{"compound": "cubic SrPtSi", "space_group": "P2₁3", "method": "DFT-PBE", "cell volume per atom [A^3/atom]": 23.4}
{"compound": "orthorhombic LaCoO₃", "space_group": "Pnma", "experiment": "LaCoO3 (rhombohedral distorted perovskite, R-3c): band gap = 0.6 eV", "method": "DFT-HSE06", "computed Eg [eV]": 2.66}
{"compound": "hexagonal NaBeAs", "space_group": "P6₃/mmc", "method": "DD-r2SCANH with spin-orbit coupling", "DD-r2SCANH minimum direct gap minus fundamental gap [eV]": 0.28}
{"compound": "orthorhombic Sc₂BeGeSi", "space_group": "Cmmm", "method": "DFT-r2SCAN", "enthalpy of formation [eV per atom]": -0.61}
{"compound": "tetragonal Cs₄Ag₂Te₃", "space_group": "I-4", "method": "DFT-r2SCAN", "enthalpy of formation [eV per atom]": -0.89}
{"compound": "monoclinic GeAs₄Te₇", "space_group": "C2/m", "method": "optB86b-vdW", "enthalpy of formation [eV per atom]": 0.03}
{"compound": "Cs2CuFeCl6", "space_group": "I4/mmm", "method": "DFT-r2SCAN", "cell volume per atom [A^3/atom]": 25.8}
{"compound": "Zn3MnO4", "space_group": "P3m1", "method": "r2SCAN+U+rVV10", "maximum magnetic moment on an individual atom [μB]": 3.95, "magnetisation μ0M [T]": 0.00, "energetic preference for ferromagnetism over the lowest-lying alternative ordering [meV per magnetic atom]": -159}